Computed values

## (10$\bar{1}$0) ZrCe$_{2}$O$_{6}$ surface in P$\bar{3}$m1, trigonal, 13.2 Å thin film
DFT-PBE results
surface energy γ: 1.13 J/m²

## AlGa$_{5}$N$_{6}$ in Cm, monoclinic
DFT-PBE results
unit cell dimension a: 16.64 Å
unit cell dimension b: 3.203 Å
lattice parameter c: 5.211 Å
conventional-cell β: 90.03 °

## MoWS$_{4}$ in Pmma, orthorhombic, neutral interstitial copper atom (Cu$_{i}$), 24 atoms per supercell, pure elements as reference
r²SCAN+D3(BJ) results
defect formation energy: 1.53 eV

## (110) CuSi$_{2}$N$_{3}$ surface in Cmc2$_{1}$, orthorhombic, 14.2 Å thin film
DFT-r2SCAN results
surface energy γ: 1.67 J/m²

## AgCu2Sn in Ama2, (100) surface, 8.9 Å film
PBEsol+D3(BJ) results
work function Φ: 4.56 eV

## Sc$_{2}$GeSiO$_{7}$ in Cm, monoclinic, nitrogen on the oxygen site (NO) (site 3 of 5), dopant: N, 14.3%
DFT-PBEsol results
net spin magnetization integrated over the cell: 1 μ_B
highest spin magnetic moment among all atomic sites: 0.494 μ_B

## Hg$_{3}$CdSe$_{4}$ in P$\bar{4}$3m, cubic
DFT-PBE results
theoretical density: 6.991 g/cm³
mean NN distance: 2.700 Å
unit cell dimension a: 6.254 Å
average distance from Hg to its 4 nearest neighbors: 2.714 Å
average distance from Cd to its 4 nearest neighbors: 2.692 Å

## (100) Sn$_{2}$Pb$_{2}$Au surface in Aea2, orthorhombic, 13.9 Å thin film
DFT-PBE results
mean density of states in a window of roughly ±0.2 eV centred on E$_{F}$: 0.500 states/eV per atom

## GeMg$_{2}$Se$_{3}$ in P$\bar{3}$m1, trigonal
DFT-PBE results
theoretical bandgap: 0.96 eV

## MgGeTi₂O₆ in R3, No. 146
HSEsol results
theoretical bandgap: 2.51 eV

## epsilon-CoSi, zinc on the cobalt site (ZnCo), 1 of 16 replaced
DFT-PBE results
remark: doubtful: the moment doesn't fit the electron count, so bands are partly filled on this k-mesh
net spin magnetization integrated over the cell: 0.510 μ_B
highest spin magnetic moment among all atomic sites: 0.048 μ_B

## (010) Nb$_{2}$AsP surface in Imm2, orthorhombic, 5.1 Å thin film
PW91 results
theoretical bandgap: 0.00 eV

## ZrAlC2 in P4/mmm
DFT-PBEsol results
unit cell dimension a: 3.225 Å
lattice parameter c: 4.426 Å
theoretical density: 5.132 g/cm³
mean NN distance: 2.213 Å
minimum nearest-neighbour distance: 2.213 Å

## Mg2GeSiO6 in R3, In substituting for Si, 1 in 4
PBE+D3(BJ) results
remark: doubtful: it includes the strain energy of another functional's geometry
substitutional energy: 6.30 eV

## (010) GaIn$_{2}$PAs$_{2}$ surface in Imm2, orthorhombic, 8.3 Å thin film
DFT-PBEsol results
surface energy γ: 0.62 J/m²

## CaCl2, (111) film, about 8 Å thick, with F for the outermost Cl
DFT-PBE results
electron affinity: 1.58 eV

## CaY$_{2}$Se$_{4}$ in Fd$\bar{3}$m, cubic
PBE0@PBE results
theoretical bandgap: 3.85 eV

## SiO$_{2}$ in C222$_{1}$, orthorhombic
PBE+D3(BJ) results
theoretical smallest direct gap: 5.767 eV
measured: SiO2 (P42/mnm): optical gap 8.75 eV (single crystal, 290 K, optical absorption threshold)

## AlGaAs2 in P3m1
DFT-PBEsol results
volume: 23.0 Å3/atom

## Sn$_{2}$NiAg$_{5}$ in Pmm2, orthorhombic
DFT (LDA) results
volume: 16.6 Å3/atom

## (10$\bar{1}$0) TiHf$_{2}$C$_{3}$ surface in P$\bar{3}$m1, trigonal, 8.3 Å thin film
DFT (LDA) results
mean density of states in a window of roughly ±0.2 eV centred on E$_{F}$: 0.558 states/eV per atom

## arsenopyrite (FeAsS), (010) slab, 5.6 Å thin film
DFT-PBE results
remark: doubtful
VBM depth below vacuum: 4.96 eV

## ScTaGa2As2 in F222, (110) surface, 4.4 Å film
DFT-PBEsol results
mean NN distance: 2.554 Å
extent of the slab's atomic coordinates along the surface normal: 3.057 Å
minimum nearest-neighbour distance: 2.483 Å

## (111) diamond-cubic Ge surface, H-terminated 16.4 Å slab
DFT (LDA) results
surface formation energy with respect to the bulk and H$_{2}$ molecules: 0.171 J/m²